Computed values

DFT (r2SCAN) gives ScNiAl2 (Cmcm) a transport spin polarization (negative if minority spins dominate) of 0.0 %.
DFT (r2SCAN) predicts that Pt<sub>5</sub>HgSi (P4/mmm) has a net magnetic moment μ of 0.0 μB per atom.
r2SCAN+rVV10 predicts that Ga2S3 (Imm2) has a calculated band-gap energy of 2.0 eV. As measured, Ga2S3 (monoclinic, Cc) has a band gap of 3.05 eV (single crystal, 300 K, thermoreflectance).
DFT (r2SCAN) predicts that Rh<sub>2</sub>Ir<sub>7</sub>C (P-6m2) has a net magnetic moment μ of 0.0 μB per atom.
hybrid DFT (HSE06) predicts that ordered Cd<sub>0.5</sub>Zn<sub>0.5</sub>S (P-4m2) has a calculated band-gap energy of 2.5 eV.
hybrid DFT (HSE06) gives SrSc<sub>2</sub>Po<sub>4</sub> (P2/c) a calculated smallest direct band-gap energy E<sub>g</sub>,dir of 1.01 eV.
anisotropic Eliashberg theory in PBEsol gives PdGaGe (F-43m) a superconducting transition temperature from anisotropic Eliashberg theory of 2.1 K.
r2SCAN+U predicts that Li<sub>2</sub>ZnUO<sub>4</sub> (Cm) has a volume per atom of 11 Å³/atom.
r2SCAN+rVV10 gives WOSBr<sub>6</sub> (P1) a D<sub>calc</sub> of 4.83 g/cm^3 and a cohesive energy of the solid of 3.22 eV/atom.
r2SCAN+rVV10 predicts that Si<sub>2</sub>O<sub>3</sub>F<sub>2</sub> (Cc) has a volume per atom of 14 Å³/atom.
r2SCAN+rVV10 gives NaAsTe<sub>2</sub> (P2<sub>1</sub>) a decomposition energy ΔE<sub>d</sub> (compound minus competing phases) of 37 meV/atom.
hybrid DFT (HSE06) predicts that LiMnSb (R-3m) has a calculated smallest direct band-gap energy E<sub>g</sub>,dir of 1.89 eV.
DFT (r2SCAN) gives KZrSe<sub>2</sub> (P6<sub>3</sub>/mmc) a net magnetic moment μ of 0.0 μB per atom.
rev-vdW-DF2 gives MgGa<sub>2</sub>Bi<sub>2</sub>Se (P6<sub>3</sub>/mmc) a volume per atom of 30 Å³/atom.
DFT (r2SCAN) gives GaSi3P (Pmn21) a m<sub>h</sub>* along the heaviest direction of 0.81 m0, an energy separation between the highest and second-highest valence bands at the VBM k-point of 0.03 eV, a minimum energy separation to the next conduction band for states near the CBM of 0.01 eV, a smallest energy separation to the next band among states near the valence band maximum of 0.00 eV, an abs(E<sub>c</sub>↑ − E<sub>c</sub>↓) of 0.00 eV and a splitting between the spin-up and spin-down valence band maxima of 0.00 eV.
r2SCAN+rVV10 predicts that Cu<sub>2</sub>AgAu<sub>7</sub>AlO<sub>2</sub> (R3m) has a volume per atom of 15 Å³/atom.
DFT (r2SCAN) predicts that Sc<sub>2</sub>MgRe (Fm-3m) has a volume per atom of 19 Å³/atom.
a learned potential, quasi-harmonic to first order, on a structure that the potential relaxed and DFT didn't predicts that Au<sub>4</sub>Al (P2<sub>1</sub>3) has an orientationally averaged coefficient of linear thermal expansion α at 300 K from a machine-learned interatomic potential of 14.4 ppm/K, a mean linear thermal expansion coefficient from 300 to 1000 K predicted by a machine-learning potential of 14.7 ppm/K, a mean Grüneisen constant at 300 K using a machine-learned force field of 2.91, a (∂P/∂T)_V at 300 K from a machine-learned interatomic potential of 7.10 MPa/K, a linear thermal expansion coefficient along the a axis at 300 K from a machine-learning potential of 14.4 ppm/K and a linear thermal expansivity parallel to b at T = 300 K (machine-learned force field) of 14.4 ppm/K.
r2SCAN+rVV10 gives LiSbO<sub>2</sub> (C2/c) a calculated band-gap energy of 2.3 eV.
DFT (r2SCAN) predicts that MgMn<sub>2</sub>B<sub>4</sub> (Immm) has a volume per atom of 9 Å³/atom.
DFT-PBEsol predicts that TbScTa<sub>2</sub>O<sub>8</sub> (C2) has an E<sub>f</sub> of -3.3 eV/atom.
hybrid DFT (HSE06) predicts that SrCaPb (Pnma) has a D<sub>calc</sub> of 5.25 g/cm^3 and a decomposition energy ΔE<sub>d</sub> (compound minus competing phases) of 87 meV/atom.
phonons alone in r2SCAN, at 300 K predicts that LaPt<sub>2</sub>Be<sub>2</sub>C (I4/mmm) has a r2SCAN electron mean free path at 300 K of 20.1 nm.
phonons alone in r2SCAN, at 300 K predicts that ScCuBe4 (P-6m2) has a r2SCAN electron mean free path at 300 K of 9.3 nm.